First-principles data

At the strained cells' stresses (r²SCAN) level, lime (CaO) (temperature: 300, bands: hse06, carriers: holes, doping: 19) shows a longitudinal (P-wave) modulus fed into AMSET of 226 GPa. According to HSE06, SrHgTeS in Cmc2_1 has a computed smallest direct gap of 1.32 eV. At the HSE06 level, CaNbOCl5 in P1 shows a computed band-gap energy of 3.18 eV. At the r2SCAN level, LaMgAg in P-62m shows an E_form of -0.27 eV per atom. According to LDA, Ni3Pd3Ge2As in P-62m has a volume of 12.8 Å^3/atom. According to isotropic Eliashberg theory in r²SCAN, PtGe2 in Pnnm has a r2SCAN-based critical temperature within the isotropic Migdal–Eliashberg formalism of 0.5 K. According to anisotropic Eliashberg theory in PBEsol, NaB6 in Pm-3m has a superconducting critical temperature Tc (anisotropic Migdal–Eliashberg) of 2.7 K. At the r2SCAN level, GeBrCl in Pnma shows an electronic dielectric constant of 4.72. According to r²SCAN+rVV10, CaInSeBr3 in P3m1 has a density of 4.10 g/cc, an energy relative to competing phases of 34 meV per atom and a cohesive energy of 3.54 eV per atom. At the r²SCAN+rVV10 level, NaBP2O7 in Cmce shows a magnetic moment of 0.00 Bohr magnetons per atom. According to an independent-particle absorption spectrum (r²SCAN+rVV10, shifted to G0W0's gap), AlGeO3 in P-31m has an Abbe value of 59.3, a polarization-dependent absorption edge shift of 0.80 eV, a photovoltaic efficiency limit for an absorber thickness of 500 nm of 0.0 %, a linear absorption coefficient at a wavelength of 230 nm of 0.00 per μm, a birefringence at 230 nm of 0.109 and a n at 230 nm of 1.89. At the r²SCAN+D4 level, GeCN2 in R-3m shows a density of 3.55 g/cc and an energy relative to competing phases of 485 meV per atom. According to r2SCAN, YC in C2/m has an E_form of -0.36 eV per atom. According to r2SCAN, V3Sn in Cmcm has a maximum magnetic moment on an individual atom of 1.34 μ_B, a magnetization of 0.10 T, a Fermi-level spin polarization magnitude of 24 % and an energy change from FM to the most stable non-FM ordering of -41 meV per magnetic atom. According to r²SCAN, at 300 K with vibrations, KTeOF3 in P4_2/n has a V(300 K) from r2SCAN with phonon contributions of 17.24 Å^3/atom. When KTeOF3 (P42/n) is measured, the volume is 16.71 Å³/atom (diffraction). At the the Wannier-Mott model (on r²SCAN's masses and permittivity) level, HgICl in Pmm2 shows an exciton Bohr radius (Wannier-Mott model) of 13.5 Å and a Wannier–Mott exciton Rydberg energy Ry* of 0.114 eV. According to r²SCAN+rVV10, Ba3NbAs3Se in Pnma has a magnetic moment of 0.00 Bohr magnetons per atom. At the HSE06 with spin-orbit coupling where it matters level, PbZnGeSe4 in I222 (carriers: electrons) shows an electron effective mass of 0.24 m0. At the r²SCAN+rVV10, harmonic level, GeIr2Se2S in P2_1 (element: Ge) shows a single-axis r.m.s. atomic displacement √⟨u²⟩ of Ge at T = 298 K (r2SCAN with van der Waals correction) of 0.058 Å. At the PBEsol level, HfTiSi in I4/mmm shows an E_form of -0.78 eV per atom. According to r2SCAN, Li2Pd in P-3m1 has an energy relative to competing phases of -27 meV per atom and an electronic DOS g(EF) of 0.23 per eV per atom. At the r2SCAN level, ThSbTe2 in Amm2 shows a width of the photon-energy range with indefinite permittivity of 0.56 eV, a chroma √(a*² + b*²) of 4, a lightness index L* of 72, an a* (CIE 1976 L*a*b*) of 0.00, a b* value of 4 and a lowest plasma energy Ep over electric-field directions of 0.14 eV. According to r²SCAN+D4, AgNO3·H2O in C2 has a volume of 11.0 Å^3/atom. At the r²SCAN+rVV10 with independent particles and HSE06's gap, at 589 nm level, delafossite AgInO2 in R-3m shows a refractive-index anisotropy Δn at 589 nm (when below the direct energy gap) of 0.112 and an index of refraction at λ = 589 nm (if hν is below the direct bandgap) of 2.24.